DFT results

| compound | space group | system | theory | remark | result | observed |
|---|---|---|---|---|---|---|
| CrAlS3 | Cmc21 | - | LDA | - | electron band mass 0.95 m0 | - |
| BaSrPH | P63mc | - | r2SCAN | doubtful | hole effective mass (harmonic mean over directions) 1.991 m0 | - |
| monoclinic Cu₂In₂SeSTe₂ | C2 | - | PET-MAD-S 1.6+D3(BJ) (machine-learned potential) | - | bulk modulus B 58 GPa | - |
| tetragonal Au₂TiAl | P4/mmm | - | r²SCAN+D3(BJ) | - | net magnetization 0.27 μ_B/atom | - |
| monoclinic Ag₃Al₂GaO₆ | C2/m | - | vdW-DF2 | doubtful | hole effective mass (harmonic mean over directions) 1.452 m0 | - |
| orthorhombic tantalum pentoxide | Cmmm | +2.4% biaxial strain in the (100) plane | HSE06 | - | cell volume per atom 14.2 Å3/atom | unstrained Ta2O5 (Pmmm): volume 12.73 Å³/atom (diffraction) |
| BeAl2Te3Se | P1 | +1.5% uniaxial strain along [100] | PBEsol | without LO-TO splitting | top zone-centre optical mode 468 cm⁻¹ | - |
| tetragonal ZrZn | P4/mmm | - | r²SCAN+D3(BJ) | - | cell volume per atom 18.0 Å3/atom | ZrZn (Pm-3m): volume 18.56 Å³/atom (diffraction) |
| tetragonal LaCo₂Ga₂B | P4/mmm | +3.38% shear strain between [100] and [001] | LDA | - | net magnetization 0.22 μ_B/atom | - |
| orthorhombic YTiB₄ | Pmmm | 1 + 1 superlattice | PBEsol | - | density of states within about 0.4 eV of the Fermi energy 0.238 states/eV per atom; Voigt–Reuss–Hill shear modulus 186.6 GPa; isotropic Young's modulus in the Voigt–Reuss–Hill (VRH) scheme 430.5 GPa; isotropically averaged Drude plasma energy 4.387 eV; ρ_0λ averaged over transport directions 14.54 10⁻¹⁶ Ω m²; Poisson's ratio from the Hill-averaged bulk and shear moduli 0.153 | - |
| rhombohedral RbReCl₆ | R-3 | - | PET-OMat-S (machine-learned potential) | - | Voigt–Reuss–Hill shear modulus 2.13 GPa; isotropic Young's modulus in the Voigt–Reuss–Hill (VRH) scheme 5.80 GPa; elastic stiffness c11 7.60 GPa; elastic stiffness c12 5.11 GPa; elastic stiffness c13 5.85 GPa; elastic stiffness c33 20.87 GPa | - |
| 2H-BaNiO3 | P63/mmc | -3% uniaxial strain along [0001] | r²SCAN+rVV10 | - | E_strain 10.44 meV/atom; uniaxial stress (tension positive) -8.696 GPa | - |